Computed values

We ran Boltzmann equation in r2SCAN on Ag2SiP2 (I-42d) and found that its mean fractional phonon linewidth ⟨Γ/ω⟩ at T = 300 K from r²SCAN is 14.2 %. We ran TASK on Br3INb (Immm, orthorhombic) and found that its calculated Eg^dir − Eg (TASK) is 0.03 eV. As measured, Co2Si (Pnma) has a formation enthalpy of -114 kJ/mol (298 K). When orthorhombic Co2Si is calculated with r2SCAN+rVV10, the formation energy per atom is -0.33 eV per atom. When a (001)-oriented surface of Bi2Sc3Te (I4/mmm, tetragonal) is calculated with DFT-r2SCAN, the work function is 3.83 eV. When BaGeNa2O4 (I-42m, tetragonal) is calculated with DFT-HSE06, the HSE06 lattice thermal conductivity in the a direction at 300 K from the phonon BTE is 2.27 W m⁻¹ K⁻¹, the BTE-calculated LTC along the b axis at 300 K using HSE06 is 2.27 W m⁻¹ K⁻¹, the κL,c (300 K, BTE, HSE06) is 1.58 W m⁻¹ K⁻¹, the HSE06 BTE mean free path Λ50 at 50% thermal conductivity accumulation at 300 K is 5.3 nm, the mean lattice contribution to the thermal conductivity at 300 K with all elements monoisotopic (Boltzmann equation, HSE06) is 2.04 W m⁻¹ K⁻¹ and the fraction of the scattering of heat-carrying phonons arising from four-phonon (4ph) processes in an HSE06 Boltzmann transport calculation at 300 K is 15.9 %. When GaKSb4 (Pnma, orthorhombic) is calculated with DFT-r2SCAN, the lattice thermal conductivity along the a axis at 300 K from the Boltzmann transport equation with r2SCAN is 0.64 W m⁻¹ K⁻¹, the r2SCAN lattice thermal conductivity κL in the b direction at 300 K from the phonon Boltzmann equation is 2.95 W m⁻¹ K⁻¹, the κL along c at 300 K (r2SCAN-BTE) is 0.66 W m⁻¹ K⁻¹, the phonon mean free path at which the normalized cumulative κL reaches 0.5 (BTE with r2SCAN, T = 300 K) is 16.2 nm, the directionally averaged lattice thermal conductivity κl at 300 K for a monoisotopic composition (Peierls–Boltzmann equation, r2SCAN) is 1.44 W m⁻¹ K⁻¹ and the proportion of heat-carrying phonon scattering due to four-phonon interactions in an r2SCAN BTE calculation at 300 K is 13.2 %. When Li2O3Si (Cmc21) is measured, the static permittivity is 6.7 (1 kHz to 10 MHz). We ran PBE0 on Li2O3Si (Cmc2_1, orthorhombic) and found that its low-frequency dielectric constant is 6.2. We ran a model fitted to full electron-phonon transport (PBEsol, on bands fitted to HSE06's, with spin-orbit coupling) on PdSSn (P2_13, cubic) and found that its highest direction-averaged electron power factor (PF), modelled by a fit to full matrix elements is 28 μW/(cm K²). We ran DFT-r2SCAN on a (110)-oriented surface of Li4Sn3 (Immm, orthorhombic) and found that its work function is 3.84 eV. When Sc2Zr (C2/m, monoclinic) is calculated with r2SCAN, from the optical spectrum, the intraband plasma energy ħω_p is 2.52 eV. We ran DFT-r2SCAN on a (10-17)-oriented surface of CLa2 (R-3m, rhombohedral) and found that its work function is 2.39 eV. As measured, ScBO3 (R-3c) has a thermal conductivity of 23 W/(m K) (along c, 300 K, absolute steady-state longitudinal heat flow). We ran Boltzmann equation in the hybrid HSE06 on calcite-type ScBO3 (R-3c) and found that its fractional contribution of the wave-like channel to κph at T = 300 K (BTE, HSE06 force constants) is 2.00 %, its lattice thermal conductivity anisotropy ratio κ_max/κ_min at 300 K (BTE, HSE06) is 1.06, its lattice thermal conductivity along the least conductive direction at 300 K (BTE, HSE06) is 17.70 W m⁻¹ K⁻¹, its mean relative phonon linewidth at 300 K (BTE, HSE06) is 1.10 % and its orientation-averaged phonon thermal conductivity at 300 K calculated with the HSE06 hybrid functional is 18.42 W m⁻¹ K⁻¹. We ran r2SCAN+U on In3O6V (Ia-3, cubic) (temperature: 300) (remark: without scattering by spins) and found that its largest eigenvalue of κ_lat (r2SCAN+U, phonon BTE, T = 300 K) is 2.06 W m⁻¹ K⁻¹, its r2SCAN+U BTE mean phonon thermal conductivity at 300 K neglecting phonon-isotope scattering is 2.08 W m⁻¹ K⁻¹, its a-axis lattice thermal conductivity κ_lat at 300 K (r2SCAN+U, phonon BTE) is 2.06 W m⁻¹ K⁻¹, its b-axis κL at 300 K from the phonon BTE with r2SCAN+U is 2.06 W m⁻¹ K⁻¹ and its lattice thermal conductivity along the c axis at 300 K (BTE, r2SCAN+U) is 2.06 W m⁻¹ K⁻¹. In the lab, BiFeO3 (R3c) shows a thermal conductivity of 2.17 W/(m K) (295 K, optothermal Raman thermometry). We ran Boltzmann equation in r2SCAN+U on rhombohedral BiFeO3 (R3c) (remark: without scattering by spins) and found that its κ_lat anisotropy ratio (max/min) at 300 K from BTE calculations using r2SCAN with a Hubbard U correction is 1.03, its r2SCAN+U BTE phonon thermal conductivity κph in the direction of poorest heat conduction at 300 K is 3.76 W m⁻¹ K⁻¹ and its average lattice thermal conductivity at 300 K (r2SCAN+U) is 3.84 W m⁻¹ K⁻¹. We ran r2SCAN+rVV10 on Mg2O3Zn (Immm, orthorhombic) and found that its average volume per atom is 9.4 A^3/atom. When Ga5P3Se3 (Cc, monoclinic) (carriers: electrons) is calculated with HSE06 with spin-orbit coupling where it matters, at 300 K, the n-type DOS effective mass md* at the HSE06 level is 1.35 m_0.